Computed values

## ordered Mg0.5Zn0.5O in R-3m, #166
r²SCAN results
density: 5.315 g/cm3
mean nearest-neighbour (NN) spacing: 2.107 Å
lattice parameter along the a axis: 3.001 Å
unit-cell parameter c: 14.63 Å
closest interatomic contact involving zinc: 2.141 Å

## ordered In0.4Ga0.6P in R3m, #160
PET-OMAD-S (machine-learned potential) results
average volume per atom: 22.2 Å3/atom

## Hf2ZrSiO8 in P2, #3, using the Hf2ZrTiO8 cell parameters
r²SCAN results
mean nearest-neighbour (NN) spacing: 1.951 Å
⟨d⟩ from the Si site to its 6 NNs: 1.875 Å

## Na2FeO4 in Cmcm, #63, opposite spins on successive (001) layers
HSE results
calculated smallest direct gap: 3.212 eV
maximum spin magnetic moment on a single atom: 1.515 μB

## HfZrNbN3 in P-3m1, +2% uniaxial strain along [11-20]
GGA-PBE results
DOS within ~0.4 eV of E_F: 0.401 states/eV per atom
E_strain: 3.747 meV atom⁻¹
uniaxial stress σ (positive in tension): 5.451 GPa

## In2ScGa2AlN6 in Cm, #8
GGA-PBEsol results
d_min(N–first shell): 1.884 Å
longest N bond length in the first coordination shell: 2.208 Å

## ordered Ge0.75Si0.25 in P3m1, #156, biaxially strained by -2.25% in the (0001) plane, cell otherwise fixed
GGA-PBEsol results
mean nearest-neighbour (NN) spacing: 2.388 Å
d_min(Ge–first shell): 2.385 Å
longest Ge bond length in the first coordination shell: 2.445 Å

## NbHfSe2Te2 in P2/m, #10
r²SCAN+rVV10 results
DOS within ~0.2 eV of E_F: 0.536 states/eV per atom

## YScInN3 in P3m1, #156
GGA-PBE results
average volume per atom: 13.1 Å3/atom

## HfZrSi3 in Cc, #9, under biaxial strain of -2.4% in the (001) plane
r²SCAN results
DOS within ~0.2 eV of E_F: 0.428 states/eV per atom
E_strain: 9.484 meV atom⁻¹
average in-plane stress (σ_xx + σ_yy)/2 (tensile > 0): -3.738 GPa

## GeSe, 2D sheet, biaxially strained in plane by -2%
GGA-PBEsol results
mean nearest-neighbour (NN) spacing: 2.509 Å
height difference Δz between the highest and lowest atoms: 2.690 Å
d_min(Se–first shell): 2.509 Å
longest Se bond length in the first coordination shell: 2.885 Å

## Mn3SbO4F3 in R3
PBE+U results
heat of formation: -2.25 eV per atom

## wurtzite ZnO in P63mc, +3.6% shear strain between [0001] and [11-20]
r²SCAN results
calculated band gap: 1.14 eV
measured: unstrained ZnO (wurtzite, P63mc): band gap 3.2 eV

## Se in P3_121, #152
GGA-PBE results
remark: doubtful: it relaxed to a cell whose proportions differ from the given one's by over 8%
average volume per atom: 28.2 Å3/atom
measured: volume 26.10 Å³/atom (diffraction)

## SnZrS2Se2 in P-3m1, #164
PET-OMat-S+D3(BJ) (machine-learned potential) results
lowest zone-centre optic mode frequency (negative when imaginary): 31.44 cm-1

## InGaCdO4 in R3m, #160, using the InGaZnO4 cell parameters
GGA-PBEsol results
mean nearest-neighbour (NN) spacing: 1.968 Å
⟨d⟩ from the Cd site to its 4 NNs: 2.090 Å